DFT results

| Formula | Symmetry | Case | Method | Computed band gap [eV] | measured |
|---|---|---|---|---|---|
| edgarbaileyite (Hg6Si2O7) | - | - | DFT-HSE06 | 2.34 | - |
| LuRhO3 | R-3 | - | DFT-HSE06 | 3.45 | LuRhO3 (perovskite, Pnma): band gap = 2.2 eV (approximate value) |
| CsKLi4Se2S | C2/m | - | DFT-HSE06 | 3.29 | - |
| Ni5Al2O8 | Immm | - | r²SCAN+U | 2.47 | - |
| KCu3Ni3ScP8O28 | P2, no. 3 | - | r²SCAN+U | 2.25 | - |
| AgLiSiS3 | C2221, no. 20 | - | DFT-r2SCAN | 2.58 | - |
| Pt4Na3KAs4S8 | P1, no. 1 | - | rev-vdW-DF2 | 1.53 | - |
| ZnMgSiO4 | Imma, no. 74 | - | DFT-HSE06 | 4.69 | - |
| AlScCaSiO6 | P21/c, no. 14 | - | DFT-HSE06 | 6.95 | - |
| Bi2GaZrVO9 | Cm | - | DFT-HSE06 | 2.72 | - |
| CaSiF6 | Pn-3, no. 201 | - | DFT-HSE06 | 9.96 | - |
| Al2Ge5O13 | P2/m, no. 10 | - | r²SCAN+rVV10 | 2.99 | - |
| Ca4Li4Si2S5 | P-3m1, no. 164 | - | DFT-HSE06 | 1.13 | - |
| Be5Cu12PbGe6Se24 | C2, no. 5 | - | DFT-HSE06 | 0.86 | - |
| SrAgSn3 | I4mm | - | DFT-r2SCAN | 0.00 | - |
| CaCu2O4 | I41/a | - | DFT-HSE06 | 2.31 | - |
| CaLiSb | Pnma, no. 62 | - | DFT-HSE06 | 1.17 | - |
| Na3SbO | P1, no. 1 | - | DFT-r2SCAN | 1.48 | - |
| Ga3Na3As4O12 | I-43d, no. 220 | - | G0W0 with spin-orbit coupling | 6.94 | - |
| Al2Ga3Zn5As5S5 | Pmm2, no. 25 | - | DD-r²SCANH with spin-orbit coupling | 1.93 | - |
| Ac3CsSbAsTe2 | P2/m, no. 10 | - | DFT-HSE06 | 0.94 | - |
| TiMgN2 | Fd-3m, no. 227 | - | DFT-HSE06 | 1.00 | - |
| Sr2InTaO6 | P21/c | - | DFT-HSE06 | 5.87 | band gap = 3.84 eV (powder, diffuse reflectance) |
| Ba2Pt2O5 | P21/m | - | r²SCAN+U | 1.13 | - |
| MgS | P63/mmc, no. 194 | - | DFT-r2SCAN | 3.65 | - |
| MgCaS2 | R-3m, no. 166 | start: r²SCAN | GW (G0W0@r²SCAN) | 4.77 | - |
| layered CoLiO2 | - | - | DD-r²SCANH | 4.42 | - |
| Li5InO4 | Pbca | - | DFT-HSE06 | 4.23 | - |
| ZnAl2S4 | Fd-3m | - | HSEsol | 3.36 | band gap = 3.42 eV (spinel) |
| 2H-GaAs | - | - | SCAN | 0.70 | GaAs (phase not stated): band gap = 1.43 eV (near room temperature) |
| PdSrO3 | Pnma, no. 62 | - | DFT-HSE06 | 1.29 | - |
| Nb4Zr4AuLi11Te8O48 | P1, no. 1 | - | r²SCANh | 2.44 | - |